crystal & symmetry & case & functional & remark & mean atomic volume [A^3/atom] & observed \\
\hline
Al6PAs5 & P3m1 & - & r²SCAN & - & 22.5 & - \\
GaBP$_2$ & R3m, #160 & (0001) biaxial strain, ε = -2% & PET-OMAD-S (machine-learned potential) & - & 15.1 & - \\
ordered Hf$_{0.5}$Ti$_{0.5}$O$_2$ & I4$_1$md, #109 & - & TPSS & - & 11.6 & - \\
β-TaNO & P21/c & -3.6% uniaxial strain along [001] & PET-OMAD-S (machine-learned potential) & - & 10.4 & unstrained TaNO (P21/c): volume 10.76 Å³/atom (diffraction) \\
NiCu$_8$Sb$_3$ & I$\bar{4}$m2, #119 & -1% uniaxial deformation along [001] & PET-MAD-S 1.6 (machine-learned potential) & - & 14.2 & - \\
SiC3 & Pmm2 & at 8 GPa & LDA & doubtful: it relaxed to a cell whose proportions differ from the given one's by over 8% & 9.5 & - \\
ordered Sn$_{0.5}$Ge$_{0.5}$O$_2$ & Pmn2$_1$, #31 & - & PBEsol & - & 10.8 & - \\
ordered In$_{0.75}$Ga$_{0.25}$P & Amm2, #38 & - & LDA & - & 23.6 & - \\